Computed values

crystal, space group, case, theory, remark, result, measured
D022 TiAl₃, I4/mmm, under uniaxial strain of -0.8% in the [001] direction, r²SCAN, -, "(ρλ)_ab 13.91 10⁻¹⁶ Ω m²; bulk resistivity × MFP, c direction 14.97 10⁻¹⁶ Ω m²; strain energy 0.726 meV/atom; tension-positive uniaxial stress -1.843 GPa", -
magnesium antimonide (Mg₃Sb₂), P-3m1, -, rSCAN, -, mean atomic volume 26.2 Å³ per atom, volume 26.18 Å³/atom (diffraction)
zinc oxide (ZnO), -, -, WC, -, mean atomic volume 11.7 Å³ per atom, volume 11.80 Å³/atom (diffraction)
CsCl-type LaIn, Pm-3m, -, DFT-LDA, -, elastic constant C44 41.44 GPa; Hill-averaged Poisson ratio 0.338, -
Ru₃Pt intermetallic, P-6m2, -, GGA-PBEsol, -, bulk resistivity at room temperature 10.3 μΩ cm, -
tantalum niobium carbide (TaNbC₂), P-3m1, -, SevenNet-0 (machine-learned potential), -, lowest optical phonon frequency at Γ (imaginary shown as negative) 57.84 cm-1, -
W3Nb, Pm-3m, -, GGA-PBEsol, -, average DOS within approximately ±0.2 eV of the Fermi level 1.422 states/eV per atom; avg. Fermi velocity v_F 3.515 10⁵ m/s; isotropically averaged Drude plasma energy 7.750 eV; directionally averaged resistivity–mean free path product 4.593 10⁻¹⁶ Ω m², -
Zn₂SeTe, P-4m2, (001)-plane biaxial strain: -3.6%, GGA-PBEsol, -, Voigt–Reuss–Hill shear modulus 25.13 GPa; aggregate Young's modulus Y (VRH) 66.95 GPa; elastic constant C11 111.8 GPa; elastic constant C12 33.18 GPa; elastic constant C13 52.45 GPa, -
greenockite (CdS), -, -, rSCAN, -, calculated bandgap energy 1.65 eV, band gap 2.42 eV (bulk)
monteponite (CdO), -, -, GGA-PBEsol, -, length of lattice vector a 4.707 Å; density ρ 8.178 g/cc; mean distance to the closest neighbouring atom 2.354 Å; shortest Cd–X distance (X in the first shell) 2.354 Å; distance from cadmium to the furthest atom in its first coordination sphere 2.354 Å, "a = 4.695 Å (diffraction), density 8.15 g/cm³ (rock-salt)"
niobium molybdenum nitride (NbMoN), P3m1, -, WC, -, average DOS within approximately ±0.2 eV of the Fermi level 0.619 states/eV per atom; avg. Fermi velocity v_F 5.467 10⁵ m/s, -
δ-AuSn, P63/mmc, -1.6% biaxial strain in the (11-20) plane, PW91, -, average DOS within approximately ±0.2 eV of the Fermi level 0.345 states/eV per atom; avg. Fermi velocity v_F 11.11 10⁵ m/s; strain energy 3.733 meV/atom; average of the two in-plane principal stresses (tension taken as positive) -1.692 GPa, -
hcp Li, -, under uniaxial strain of -1.5% in the [0001] direction, r²SCAN, -, bulk resistivity at room temperature 9.2 μΩ cm, "unstrained Li (Im-3m): resistivity 8.55 μΩ cm (273 K, conductivity)"
minrecordite (CaZnC₂O₆), -, -, GGA-PBEsol, -, hole effective mass (harmonic mean over directions) 2.180 m0; Voigt–Reuss–Hill shear modulus 40.35 GPa; aggregate Young's modulus Y (VRH) 107.0 GPa; maximum zone-centre vibrational frequency of the computational cell 1412 cm-1; ΔE_mix vs. R-3c CaCO₃ and R-3c ZnCO₃ 0.967 meV/atom; Hill-averaged Poisson ratio 0.326, -
TiW₂ intermetallic, I4/mmm, -, r2SCAN+rVV10, -, average DOS within approximately ±0.2 eV of the Fermi level 0.932 states/eV per atom; avg. Fermi velocity v_F 4.368 10⁵ m/s, -
alpha-CsCl, Pm-3m, -, PBE+D3, -, mean atomic volume 36.9 Å³ per atom, volume 34.84 Å³/atom (diffraction)
NiAs-type NiTe, P6₃/mmc, -, r²SCAN, -, "Drude ħω_p (ab-plane component) 5.340 eV; directionally averaged resistivity–mean free path product 8.267 10⁻¹⁶ Ω m²; (ρλ)_ab 10.01 10⁻¹⁶ Ω m²; bulk resistivity × MFP, c direction 6.130 10⁻¹⁶ Ω m²", -
InAl₃Sb₂As₂, P-4m2, -, PBE0, -, calculated bandgap energy 2.26 eV, -
OsS2, Pa-3, on the lattice of FeS2, GGA-PBEsol, -, mean distance to the closest neighbouring atom 2.136 Å; mean distance between the osmium site and the 6 closest atoms 2.230 Å, -
indium phosphide (InP), -, (111)-plane biaxial strain: +1%, GGA-PBEsol, without LO-TO splitting, maximum zone-center phonon frequency (no LO-TO splitting) 292 cm-1, "unstrained InP (zinc blende (B3), F-43m): highest zone-centre phonon 306.9 cm⁻¹ (confocal micro-Raman)"
galena (PbS), -, -, GGA-PBE, -, mean atomic volume 27.1 Å³ per atom, "volume 25.91 Å³/atom (150 K, diffraction)"
tantalum niobium germanide (TaNbGe), P3m1, -, r²SCAN, -, ρ_ph(300 K) in the ab plane 24.04 μΩ cm; c-axis resistivity due to electron-phonon scattering at 300 K 26.79 μΩ cm; λ 0.450; electronic mean free path ℓ at 300 K 7.367 nm, -
B2 LuAu, Pm-3m, -, GGA-PBE, -, mean atomic volume 21.6 Å³ per atom, volume 21.35 Å³/atom (diffraction)
HfBe7, P-6m2, -, GGA-PBEsol, doubtful: the cell and its end members may not have kept one structure, "mixing enthalpy (reference states: Be and Hf, both in space group P63/mmc) 282.3 meV/atom", -
barium rhodium phosphide (BaRh₂P₂), I4/mmm, -, vdW-DF-cx, -, mean atomic volume 19.5 Å³ per atom, -
TaWMo₂ intermetallic, F-43m, -, SevenNet-l3i5 (machine-learned potential), -, lowest optical phonon frequency at Γ (imaginary shown as negative) 127.5 cm-1, -
TiTaW₂ intermetallic, P4/mmm, -, EAM (force field), -, Voigt–Reuss–Hill shear modulus 100.8 GPa; aggregate Young's modulus Y (VRH) 262.1 GPa; elastic constant C11 366.4 GPa; elastic constant C12 119.6 GPa; elastic constant C13 168.1 GPa; elastic constant C33 322.7 GPa, -
magnesium cadmium telluride (MgCd₃Te₄), Cm, -, GGA-PBEsol, -, calculated bandgap energy 1.03 eV, -
NaAs3, R-3m, -, PET-OMat-S (machine-learned potential), -, lowest optical phonon frequency at Γ (imaginary shown as negative) -79.32 cm-1, -
gallium phosphide (GaP), -, lattice fixed to that of AlP, HSE06@PBE, -, calculated bandgap energy 2.27 eV, "unstrained GaP (sphalerite, F-43m): band gap 2.24 eV (298 K)"
hcp K, P6₃/mmc, -, r²SCAN, -, average DOS within approximately ±0.2 eV of the Fermi level 0.688 states/eV per atom; avg. Fermi velocity v_F 8.572 10⁵ m/s, -
ZnSiN2, R-3m, -2% biaxial strain in the (11-20) plane, PET-OMat-S (machine-learned potential), -, mean atomic volume 8.5 Å³ per atom, -